Calculations on Pb7O4(BO3)Br3 [C2/c] with PBE0 yield a ΔE$_{f}$ of -1.33 eV atom⁻¹. With RPBE, we obtain for trirutile-type NiTa$_{2}$O$_{6}$ a ΔE$_{f}$ of -2.21 eV atom⁻¹. With vdW-DF2, we obtain for AlB2-type YB$_{2}$ a ΔE$_{f}$ of -0.49 eV atom⁻¹. With rVV10, we obtain for α-Pt$_{2}$Si an a of 4.006 Å and a unit-cell edge length c of 6.079 Å. When Pt2Si (I4/mmm) is measured, a = 3.93, c = 5.92 Å (ZrH2 type). Calculations on C15 CaAl2 [Fd-3m] with OFR2 yield a ΔE$_{f}$ of -0.35 eV atom⁻¹. In experiments on CaAl2 (Fd-3m), the formation enthalpy is -100 kJ/mol. With DFT-r2SCAN, we obtain for celestine (SrSO$_{4}$) [No. 62] an average volume per atom of 12.8 Å³ per atom. Experiment gives it a volume of 12.79 Å³/atom (diffraction). Calculations on tetragonal Mn$_{2}$Sb with vdW-DF3-opt2 yield a spin moment at the Mn site of 3.14 μB. When it is measured, the ordered moment is 2.13 μB (Cu2Sb type, for Mn, site M(I)). Calculations on rock-salt SrS [No. 225] with r2SCANh (remark: without LO-TO splitting) yield a highest optical phonon frequency at Γ of 186 1/cm. As measured, it has a zone-centre TO phonon of 194 cm⁻¹ (NaCl type). Calculations on chalcopyrite ZnGeP$_{2}$ with MS2 yield an average volume per atom of 19.7 Å³ per atom. Experimentally, it has a volume of 20.05 Å³/atom (diffraction). With r2SCANh, we obtain for reedmergnerite (NaSi$_{3}$BO$_{8}$) an average volume per atom of 11.2 Å³ per atom. In experiments on it, the volume is 11.33 Å³/atom (diffraction). With LC-ωPBE, we obtain for rock-salt AgBr [No. 225] (on the r2SCAN structure) a calculated band gap of 6.89 eV. When it is measured, the band gap is 2.68 eV (0 K, indirect). With HSE06+D3, we obtain for KEuGeS$_{4}$ [No. 4] an a of 6.484 Å, a unit cell dimension b of 6.579 Å, a unit-cell edge length c of 8.395 Å and a β of 108.00 degrees. Calculations on BaV$_{2}$O$_{6}$·H$_{2}$O [No. 19] with DFT-PBEsol yield an a of 7.332 Å, a unit cell dimension b of 8.942 Å and a unit-cell edge length c of 9.864 Å. With rev-vdW-DF2, we obtain for zinc-blende ZnTe (remark: without LO-TO splitting) a highest optical phonon frequency at Γ of 173 1/cm. When it is measured, the highest zone-centre phonon is 177 cm⁻¹ (zinc blende, single crystal, 300 K, off-resonance Raman). Calculations on CdI2-type FeI$_{2}$ with revPBE (remark: it relaxed far from the starting structure) yield an average volume per atom of 45.7 Å³ per atom. Calculations on wolframite-type MnMoO$_{4}$ with DFT-PBEsol yield a static dielectric constant κ of 35.0. When MnMoO4 (C2/m) is measured, the static permittivity is 9.32 (polycrystal, 97% dense, microwave dielectric measurement). Calculations on monteponite (CdO) with PBE0 yield a Debye characteristic temperature of 364 K. Measurements on CdO (Fm-3m) find a Debye temperature of 415 K (cubic). Calculations on spinel FeCr$_{2}$O$_{4}$ with r2SCAN+D4 yield an average volume per atom of 10.3 Å³ per atom. As measured, it has a volume of 10.50 Å³/atom (diffraction). With PBE0, we obtain for LuCoC2 [Amm2] a magnetic moment per atom of 0.00 μB per atom. Calculations on LuCd4O(BO3)3 [Cm] (on the r2SCAN structure) with HISS yield a calculated band gap of 4.68 eV. Calculations on Y$_{2}$C electride [No. 166] with BEEF-vdW yield a magnetic moment per atom of 0.15 μB per atom. With r2SCAN+rVV10, we obtain for Heusler Rh$_{2}$MnSn [No. 225] a spin moment at the Rh site of 0.52 μB and a spin moment at the Mn site of 3.99 μB. With r2SCAN0, we obtain for beryllonite (sodium beryllium phosphate) [P21/c, no. 14] a static dielectric constant κ of 6.2. With DFT-PBE, we obtain for AuIn2 [Fm-3m] an a of 6.689 Å. Experimentally, AuIn2 (Fm-3m) has a = 6.51 Å (CaF2 type).